{"compound": "chalcopyrite CuGaTe2", "space_group": "I-42d", "system": "+1.5% uniaxial strain along [001]", "method": "PBEsol", "volume [Å³/atom]": 26.9}
{"compound": "cubic TaInF6", "space_group": "Fm-3m, no. 225", "method": "HSE06", "formation energy [eV/atom]": -3.05}
{"compound": "orthorhombic In2GaAl2Sb5", "space_group": "Imm2, no. 44", "method": "SCAN+rVV10", "electron effective mass [m_e]": 0.04}
{"compound": "rhombohedral Bi", "space_group": "R-3m, no. 166", "method": "LDA", "remark": "without LO-TO splitting", "highest zone-center phonon [cm-1]": 98, "experiment": "highest zone-centre phonon = 98 cm⁻¹ (rhombohedral (A7), Raman)"}
{"compound": "orthorhombic MgHg2ZnTe4", "space_group": "Pmm2, no. 25", "system": "lattice parameters set to CdHg2ZnTe4 values", "method": "GW (G₀W₀@r²SCAN)", "calculated smallest direct gap [eV]": 1.156}
{"compound": "orthorhombic Sn3SiGe4", "space_group": "Amm2, no. 38", "method": "PET-MAD-S 1.6 (machine-learned potential)", "volume [Å³/atom]": 27.1}
{"compound": "Ga2Al5P4Sb3", "space_group": "R3m", "system": "+1.5% biaxial strain in the (11-20) plane", "method": "SevenNet-l3i5 (machine-learned potential)", "remark": "without LO-TO splitting", "highest zone-center phonon [cm-1]": 393}
{"compound": "MgTe", "space_group": "F-43m", "system": "-3% biaxial strain in the (111) plane", "method": "LDA", "energy relative to the unstrained cell [meV/atom]": 12.59, "mean in-plane stress, positive in tension [GPa]": -2.081}
{"compound": "rhombohedral Mo2TaVC4", "space_group": "R-3m, no. 166", "method": "MACE-MPA-0 (machine-learned potential)", "formation energy [eV/atom]": -0.20}
{"compound": "tetragonal ZrSc7Sb4", "space_group": "I-42m, no. 121", "method": "r2SCAN", "density of states within about 0.4 eV of the Fermi level [states/eV per atom]": 0.781}
{"compound": "tetragonal WMoSi4", "space_group": "P4/mmm, no. 123", "method": "WC", "density of states within about 0.2 eV of the Fermi level [states/eV per atom]": 0.087}
{"compound": "trigonal AgAs", "space_group": "P-3m1, no. 164", "method": "PBEsol", "formation energy [eV/atom]": 0.20}
{"compound": "trigonal HfZr2VN4", "space_group": "P3m1, no. 156", "method": "PET-OMat-S (machine-learned potential)", "lowest optical phonon at the zone centre (negative if imaginary) [cm⁻¹]": 84.74}
{"compound": "orthorhombic CuAl", "space_group": "Pnma, no. 62", "system": "lattice parameters set to AuAl values", "method": "r2SCAN", "density of states within about 0.2 eV of the Fermi level [states/eV per atom]": 0.292}
{"compound": "rhombohedral Mg3Nb2O8", "space_group": "R-3m, no. 166", "method": "LDA", "mean electronic relative permittivity": 3.571, "long-wavelength refractive index (mean over directions)": 1.890, "birefringence (extraordinary less ordinary index)": 0.040}
{"compound": "monoclinic MgBe2Te3", "space_group": "Cc, no. 9", "method": "PBEsol", "transverse speed of sound in a polycrystal [km/s]": 2.330, "elastic Debye temperature [K]": 263.1}
{"compound": "tetragonal Ta3Tl", "space_group": "P4/mmm, no. 123", "system": "at p = 4.5 GPa", "method": "LDA", "volume [Å³/atom]": 17.8}
{"compound": "trigonal Ti5NbC3N3", "space_group": "P3m1, no. 156", "method": "HSE06", "formation energy [eV/atom]": -1.38}
{"compound": "monoclinic InGaAl2N3As", "space_group": "Pm, no. 6", "method": "PBEsol", "formation energy [eV/atom]": -0.38}
{"compound": "beta-TaNO", "space_group": "P21/c", "method": "PBE0+SOC", "calculated band gap [eV]": 3.88, "experiment": "band gap = 2.4 eV"}
{"compound": "MgIn2GeO6", "space_group": "R3", "method": "r2SCAN", "remark": "without LO-TO splitting", "highest zone-center phonon [cm-1]": 666}
{"compound": "CsCl-type KH", "system": "+2.4% (001) biaxial strain, out-of-plane dimension fixed", "method": "PBE0", "energy relative to the unstrained cell [meV/atom]": 3.592, "mean in-plane stress, positive in tension [GPa]": 1.175}
{"compound": "tetragonal Mg2CdZnO4", "space_group": "P4mm, no. 99", "system": "-4.5% (001) biaxial strain, out-of-plane dimension fixed", "method": "BLYP", "energy relative to the unstrained cell [meV/atom]": 52.24, "mean in-plane stress, positive in tension [GPa]": -17.61}
{"compound": "TiFePt2", "space_group": "Fmmm", "method": "PBEsol", "magnetic moment [μB/atom]": 0.60}